First-principles data

* FePt₂Pd [#123]: PET-OMat-S (machine-learned potential) (remark: not the ground state) V/N 15 Å³ per atom
* TiSi₃C₄ [#25], +1% biaxial strain in the (001) plane: LDA V/N 11 Å³ per atom
* Ba₂SrAg [#99]: HSE V/N 48 Å³ per atom
* HfSc₂Cu₃Al₆ [#12]: GGA-PBEsol V/N 16 Å³ per atom
* La₂Y₂PSbBi₂ [#10]: r²SCAN V/N 32 Å³ per atom
* BaCu₂SiS₃Se [#1]: r²SCAN V/N 23 Å³ per atom
* CsCu₂BiCl₆ [#148], at 1 GPa: LDA V/N 29 Å³ per atom
* hexagonal GeSb₄Te₇ [#164], +1.6% uniaxial strain along [1-100]: LDA V/N 30 Å³ per atom
* WMoPt₂ [#25]: TM V/N 15 Å³ per atom
* LiScNiSi [F-43m], +2.4% biaxial strain in the (001) plane: BLYP V/N 14 Å³ per atom
* AgCaScF₆ [#143]: vdW-DF2 V/N 13 Å³ per atom
* SrAg5 [F-43m]: r2SCAN+D3(BJ)+SOC V/N 20 Å³ per atom; vs observed: SrAg5 (P6/mmm): volume 21.29 Å³/atom (diffraction)
* CaPb₃Se₄ [#65]: PET-MAD-S 1.6 (machine-learned potential) V/N 29 Å³ per atom
* TiGaAl [#187]: MS1 V/N 16 Å³ per atom
* GeSi₃ [#148]: MS-B86bl V/N 19 Å³ per atom
* FeAs2 [I4/mcm]: PET-OMat-S (machine-learned potential) V/N 15 Å³ per atom; vs observed: FeAs2 (Pnnm): volume 15.24 Å³/atom (diffraction)